Simulation summary

compound & symmetry & functional & remark & energy of formation [eV per atom] & measured \\
\hline
HfZrCSb & P3̄m1, no. 164 & MACE-MPA-0 (machine-learned potential) & - & -0.82 & - \\
Ag6InSb & I4/mmm & HSE06 & - & 0.00 & - \\
CoNi₄Al₅ & C2/m, no. 12 & SCAN+rVV10 & doubtful: it includes the strain energy of another functional's geometry & -0.75 & - \\
Co6Pd & P-3m1 & MACE-MPA-0 (machine-learned potential) & - & 0.06 & - \\
Np₂Pd₂In & P4/mbm, no. 127 & PBEsol & not the ground state & 0.03 & - \\
Ta₂C & Pnma, no. 62 & HSE06 & - & -0.78 & Ta2C (P-3m1): formation enthalpy = -51 kcal/mol, or -0.737 eV/atom (298 K) \\
ZnSnBi₂ & I4̄2d, no. 122 & optB86b-vdW & doubtful: it includes the strain energy of another functional's geometry & 0.11 & - \\
Hf4SnGe & P4/mcc & SevenNet-0 (machine-learned potential) & - & -0.45 & - \\
SnSi₃O₈ & P4̄m2, no. 115 & r2SCAN & - & -2.58 & - \\
TaNbW4 & P-3m1 & optPBE-vdW & doubtful: it includes the strain energy of another functional's geometry & -0.07 & - \\
Sc₄HfTiNb₂Ge₄ & I4̄2m, no. 121 & PBEsol & - & -0.71 & - \\
MnAl & I4₁/amd, no. 141 & MS1 & doubtful: it includes the strain energy of another functional's geometry & -0.24 & MnAl (phase not stated): formation enthalpy = -43.4 kJ/mol \\
Pb₃S₂I₂ & C2/m, no. 12 & r²SCAN+SOC & - & -0.67 & - \\
MgPt₃ & Cmmm, no. 65 & BEEF-vdW & doubtful: it includes the strain energy of another functional's geometry & -0.51 & MgPt3 (Pm-3m): formation enthalpy = -178 kJ/mol (powder, 298 K, solution calorimetry in tin) \\
RuCoNiAl & I4̄m2, no. 119 & HSE06 & doubtful: it includes the strain energy of another functional's geometry & -0.33 & - \\
Na₂TiNi₂S₄ & C2/m, no. 12 & SevenNet-0 (machine-learned potential) & - & -0.95 & - \\
SiTe₂ & P4₁2₁2, no. 92 & revTPSS & doubtful: it includes the strain energy of another functional's geometry & 0.01 & - \\
HfTaSi2C4 & P3m1 & PET-OMat-S (machine-learned potential) & - & -0.06 & - \\
TaTi₂Si₃ & P2/m, no. 10 & HSE06 & doubtful: it includes the strain energy of another functional's geometry & -0.48 & - \\
Cs2ZnF5 & P4/mmm & SevenNet-l3i5 (machine-learned potential) & - & -2.33 & - \\
Sr₈Ag & I4/mmm, no. 139 & TM & doubtful: it includes the strain energy of another functional's geometry & 0.06 & - \\
Sc5CuSe6S2 & R3m & LDA & doubtful: it includes the strain energy of another functional's geometry & -1.63 & - \\
Bi3Te2Se2 & C2/m & HSE06 & - & -0.24 & - \\
CaAlF6 & Fm-3m & r2SCAN & - & -3.41 & - \\
Sn₂WMoS₈ & P6̄m2, no. 187 & BEEF-vdW & - & -0.40 & - \\
BaMgAuZn & R3m, no. 160 & PET-OMat-S (machine-learned potential) & - & -0.43 & - \\
Ti₃MoC₃N & R3m, no. 160 & PBEsol & - & -0.99 & - \\
Nb₂Ta₂VAl & C2/m, no. 12 & PET-MAD-S 1.6 (machine-learned potential) & - & -0.03 & - \\
Nb₆VPt & I4/mmm, no. 139 & HSE06 & doubtful: it includes the strain energy of another functional's geometry & -0.20 & - \\
Y₂IrSi & Amm2, no. 38 & optB88-vdW & doubtful: it includes the strain energy of another functional's geometry & -0.91 & - \\
Sc₃ZnS & Cmcm, no. 63 & PBEsol & - & -0.97 & - \\
SrYCuSTe₂ & Cmcm, no. 63 & PBEsol & - & -1.38 & - \\